{"compound": "Rb9K28Cl37", "space_group": "P-4m2", "method": "DFT (r2SCAN)", "density ρ [g/cm3]": 1.98, "energy above the convex hull of competing phases [meV atom⁻¹]": 40, "cohesive energy (E_coh) [eV per atom]": 3.26}
{"compound": "NaCrVF6", "space_group": "R3", "method": "r2SCAN+U", "heat of formation [eV per atom]": -3.03}
{"compound": "Sr2Ag9Zn8", "space_group": "R-3m", "method": "DFT (r2SCAN)", "heat of formation [eV per atom]": -0.13}
{"compound": "Li2YRh3O8", "space_group": "R-3m", "method": "DFT (r2SCAN)", "remark": "the magnetic order is undecided", "magnetic moment [μB per atom]": 0.00}
{"compound": "YOF", "space_group": "R-3m", "system": "NM calculation", "method": "HSE06+D3", "calculated band-gap energy [eV]": 6.69}
{"compound": "Zn3Ta2O8", "space_group": "C2/c", "method": "r2SCANh", "calculated band-gap energy [eV]": 5.29, "measured": "band gap 4.5 eV (powder, UV-Vis diffuse reflectance)"}
{"compound": "wurtzite CrN", "method": "DFT (r2SCAN)", "density ρ [g/cm3]": 5.05, "energy above the convex hull of competing phases [meV atom⁻¹]": 315, "cohesive energy (E_coh) [eV per atom]": 4.69, "DOS at the Fermi level [per eV per atom]": 0.39, "measured": "CrN (fcc, Fm-3m): density 6.12 g/cm³; CrN (rock-salt, Fm-3m): cohesive energy 5.15 eV per atom"}
{"compound": "Rb2KFeF6", "space_group": "Fm-3m", "method": "PBE0", "site magnetic moment (max.) [Bohr magnetons]": 4.12, "magnetisation μ0M [T]": 0.00, "energy of the lowest non-ferromagnetic order relative to the ferromagnetic state [meV per magnetic atom]": 0.0}
{"compound": "NaTi2O4", "space_group": "Fd-3m", "method": "DFT (r2SCAN)", "magnetic moment [μB per atom]": 0.11}
{"compound": "TiSi2S4Br3", "space_group": "Imma", "method": "hybrid DFT (HSE06)", "calculated band-gap energy [eV]": 2.34}
{"compound": "BiSbO3", "space_group": "F-43m", "method": "DFT (PBE)", "density ρ [g/cm3]": 6.57, "energy above the convex hull of competing phases [meV atom⁻¹]": 39, "cohesive energy (E_coh) [eV per atom]": 4.12}
{"compound": "Hg(CN)2", "space_group": "I-42d", "method": "r2SCAN+rVV10", "heat of formation [eV per atom]": 0.57, "measured": "formation enthalpy 63 kcal/mol (298 K)"}
{"compound": "Au3IBr", "space_group": "Cmcm", "method": "DFT (r2SCAN)", "heat of formation [eV per atom]": -0.06}
{"compound": "BaAgPdRuO5", "space_group": "Pmmm", "method": "DFT (r2SCAN)", "volume per atom [Å3/atom]": 13.5}
{"compound": "LaCoGe", "space_group": "P4/nmm", "method": "DFT (r2SCAN)", "density ρ [g/cm3]": 7.15, "DOS at the Fermi level [per eV per atom]": 0.44}
{"compound": "Gd2BeO4", "space_group": "Pna21", "method": "DFT (r2SCAN)", "heat of formation [eV per atom]": -3.43}
{"compound": "Ni2Mn5O12", "space_group": "P-1", "method": "DFT (PBE)", "magnetic moment [μB per atom]": 0.26}
{"compound": "Ru3SnB", "space_group": "Pm-3m", "method": "DFT (PBE)", "magnetic moment [μB per atom]": 0.00}
{"compound": "CsCuF3", "space_group": "C2/c", "method": "hybrid DFT (HSE06)", "calculated smallest valence-to-conduction band separation at the same k-point [eV]": 4.91, "density ρ [g/cm3]": 4.35}
{"compound": "ilmenite-type NaMnCl3", "method": "r2SCAN+U+rVV10", "remark": "the magnetic order is undecided", "site magnetic moment (max.) [Bohr magnetons]": 4.49, "magnetisation μ0M [T]": 0.00, "energy of the lowest non-ferromagnetic order relative to the ferromagnetic state [meV per magnetic atom]": 0.0}
{"compound": "NaTiO(BO3)", "space_group": "P-6c2", "method": "DFT (r2SCAN)", "calculated smallest valence-to-conduction band separation at the same k-point [eV]": 3.42}
{"compound": "AgVF7", "space_group": "P21", "system": "element: Ag", "method": "PBEsol+U+V (U and V by linear response)", "maximum atomic moment m_max within PBEsol+U+V [Bohr magnetons]": 0.54}
{"compound": "ZrPd2Zn", "space_group": "Pmmn", "method": "DFT (r2SCAN)", "volume per atom [Å3/atom]": 16.1}
{"compound": "(C4H8O2)(Br2)2", "space_group": "P-1", "method": "r2SCAN+D4", "heat of formation [eV per atom]": -0.25}